Computed values

rhombohedral LuCo3 (space group R-3m, no. 166) / vdW-DF-cx / atomic volume 13.5 A^3/atom
rhombohedral Na3Sn2ClF6 (space group R-3c, no. 167) / DFT (r2SCAN) / atomic volume 16.9 A^3/atom
hexagonal Y5Pb3 (space group P63/mcm, no. 193) / PBE+D3 / atomic volume 28.6 A^3/atom
sulvanite-type copper niobium selenide / DFT-PBEsol / atomic volume 21.8 A^3/atom
Bi2Mo2O9 (space group P21/c) / revTPSS / atomic volume 14.9 A^3/atom [experiment: volume = 14.81 Å³/atom (diffraction)]
gold / vdW-DF3-opt2 / atomic volume 17.5 A^3/atom [experiment: volume = 16.88 Å³/atom (293 K, diffraction)]
rhombohedral cesium triiodogermanate (space group R3m, no. 160) / hybrid DFT (HSE06) / atomic volume 45.0 A^3/atom [experiment: volume = 42.79 Å³/atom (293 K, diffraction)]
cubanite (CuFe2S3) (space group Pnma) / BLYP / atomic volume 19.4 A^3/atom [experiment: volume = 18.68 Å³/atom (diffraction)]
RuIn3 (space group P42/mnm) / LAK / atomic volume 23.9 A^3/atom
defect chalcopyrite HgGa2Se4 (space group I-4) / HSE06+D3 / atomic volume 24.7 A^3/atom
anatase (titanium(IV) oxide) / r2SCANh / atomic volume 11.3 A^3/atom [experiment: volume = 11.36 Å³/atom (diffraction)]
Ni2ZrSn (space group Fm-3m) / PBE+D3 / atomic volume 15.2 A^3/atom [experiment: volume = 15.45 Å³/atom (diffraction)]
tetragonal K2Ce(PO4)2 (space group I41/amd, no. 141) / PBE+D3 / atomic volume 16.2 A^3/atom [experiment: volume = 15.86 Å³/atom (diffraction)]
cubic chromium(III) nitride / DFT (r2SCAN) / atomic volume 8.9 A^3/atom [experiment: volume = 8.92 Å³/atom (diffraction)]
marokite (CaMn2O4) / revTPSS / atomic volume 10.8 A^3/atom [experiment: volume = 10.82 Å³/atom (20 K, diffraction)]
zircon-type ytterbium vanadate / BEEF-vdW / atomic volume 13.7 A^3/atom [experiment: volume = 12.87 Å³/atom (diffraction)]
monoclinic bismuth manganese trioxide (space group C2/c, no. 15) / optB86b-vdW / atomic volume 12.1 A^3/atom
monoclinic tantalum(IV) chloride (space group C2/m, no. 12) / hybrid DFT (HSE06) / atomic volume 30.7 A^3/atom [experiment: volume = 24.57 Å³/atom (diffraction)]
LaCuOTe (space group P4/nmm) / B3LYP / atomic volume 21.7 A^3/atom
CsCl-type ScRu / rVV10 / atomic volume 16.8 A^3/atom [experiment: volume = 16.43 Å³/atom (diffraction)]
SbTeI (space group C2/m) / PBE0 / atomic volume 38.2 A^3/atom [experiment: volume = 34.63 Å³/atom (diffraction)]
tetragonal LuAg2 (space group I4/mmm, no. 139) / OFR2 / atomic volume 19.6 A^3/atom
hexagonal CeNi2Al3 (space group P6/mmm, no. 191) / r2SCANh / atomic volume 16.4 A^3/atom
tetragonal Nb5Ga3 (space group I4/mcm, no. 140) / DFT-PBE / atomic volume 17.0 A^3/atom [experiment: volume = 16.78 Å³/atom (diffraction)]